Simulation summary

At the HSE06 level, tetragonal NiRuW₂ [P4/mmm] shows a calculated band gap of 0.00 eV.

At the HSE06+BSE level, rhombohedral CdUO₄ (remark: doubtful) shows a binding energy of the lowest direct exciton of 0.602 eV, an energy of the lowest bright exciton of 3.258 eV and a refractive index at 589 nm with excitons of 2.654.

According to PBEsol+SOC, tetragonal Ni₉Co₂Fe [P4/mmm] has a net magnetic moment of 0.94 μB per atom.

According to PBEsol, orthorhombic sodium selenate [Cmcm] (+1.5% axial strain along [010] at fixed cross-section) has a mean electron effective mass of 0.55 electron masses.

At the r2SCAN level, monoclinic Zr₅HfC₆ [C2/m] shows a lattice constant a of 5.756 Å, a lattice constant b of 9.969 Å, a lattice constant c of 5.757 Å, a density of 7.535 g/cm³, a mean distance to the nearest neighbour of 2.341 Å and a β of the conventional cell of 109.5 °.

According to PET-MAD-S 1.6 (machine-learned potential), rhombohedral W₂TaN₃ [R32] has a shear modulus (Hill average) of 148.1 GPa, a Young's modulus (Hill average) of 383.6 GPa, an elastic constant C11 of 509.5 GPa, an elastic constant C12 of 194.6 GPa, an elastic constant C13 of 203.3 GPa and an elastic constant C33 of 589.7 GPa.

According to r2SCAN, orthorhombic Ga₈PtCo [Cmmm] has a density of 7.631 g/cm³, a mean distance to the nearest neighbour of 2.425 Å, a lattice constant a of 5.684 Å, a lattice constant b of 10.99 Å, a lattice constant c of 5.654 Å and a mean distance from the Ga site to its 2 nearest neighbours of 2.483 Å.

At the r2SCAN level, monoclinic C₂H₆Cu [P2₁/c] shows a density of states within about 0.4 eV of the Fermi level of 0.086 states/eV per atom.

According to PBEsol, Pb3SSe2 [P-3m1] has a volume of 27.4 Å³ per atom.

According to r2SCAN+D3(BJ), monoclinic C₅H₈N₄O₄ [Cc] (under an applied pressure of 2 GPa) has a hole mass (harmonic mean over directions) of 2.905 m_e.

According to PBEsol, monoclinic Fe₃CrLi₄O₈ [P2/m] (-1.6% (001) biaxial strain) has a density of states within about 0.4 eV of the Fermi level of 0.517 states/eV per atom, a spin polarisation near the Fermi level of -53.74 % and a largest spin moment on one atom of 2.546 μB.

At the PET-OMat-S (machine-learned potential) level, tetragonal Ir₂NpSi₂ [P4/nmm] (+2.25% axial strain along [001] at fixed cross-section) (remark: not the ground state; without LO-TO splitting) shows a highest zone-center phonon frequency of 407 cm⁻¹.

According to PBEsol, NiAs-type scandium monotelluride [P6₃/mmc] (-1.5% (10-10) biaxial strain) has a density of states within about 0.2 eV of the Fermi level of 0.773 states/eV per atom, an energy relative to the unstrained cell of 4.544 meV/atom and a mean in-plane stress, positive in tension of -1.886 GPa.

According to LDA, monoclinic Al₂Ga₄P₃As₃ [Pm] (+2.4% strain applied along the [100] axis) (remark: doubtful) has a mean electron effective mass of 0.18 electron masses.

According to MACE-MPA-0 (machine-learned potential), EuCu2Ga2 [P4/nmm] has an elastic constant C44 of 14.20 GPa, a Poisson's ratio (Hill average) of 0.375, a longitudinal speed of sound in a polycrystal of 3.433 km/s, a transverse speed of sound in a polycrystal of 1.534 km/s and an elastic Debye temperature of 195.1 K.

At the PBEsol level, GaInAl2N4 [C2/m] shows an elastic Debye temperature of 746.1 K.

According to r2SCAN, monoclinic AlRhCa₂O₆ [C2/m] has a volume of 10.7 Å³ per atom.

At the PBEsol level, orthorhombic In₃AgNiRh [Amm2] shows a density of states within about 0.2 eV of the Fermi level of 0.427 states/eV per atom.

According to r2SCAN+D3(BJ), orthorhombic chromous chloride [Cmc2₁] (remark: not the ground state) has a shear modulus (Hill average) of 11.48 GPa, a Young's modulus (Hill average) of 29.28 GPa and a Poisson's ratio (Hill average) of 0.275.

According to PBEsol, orthorhombic Ti₃HfC₂N₂ [Pmmm] (+0.5% (001) biaxial strain) has a calculated band gap of 0.00 eV.

At the MACE-MPA-0 (machine-learned potential) level, RuCo2PdNi4 [Pmmm] shows a shear modulus (Hill average) of 104.5 GPa, a Young's modulus (Hill average) of 267.5 GPa, a Poisson's ratio (Hill average) of 0.280, a longitudinal speed of sound in a polycrystal of 5.943 km/s, a transverse speed of sound in a polycrystal of 3.284 km/s and an elastic Debye temperature of 475.8 K.

At the PBEsol level, trigonal PdCo₉Fe₂ [P3m1] shows a formation energy of 0.07 eV per atom.

At the HSE06 level, trigonal AlGa₅N₂As₄ [P3m1] shows a calculated band gap of 0.00 eV.

At the EAM (force field) level, theta-CuAl₂ [I4/mcm] shows a volume of 14.7 Å³ per atom. In experiments on it, the volume is 14.96 Å³/atom (diffraction).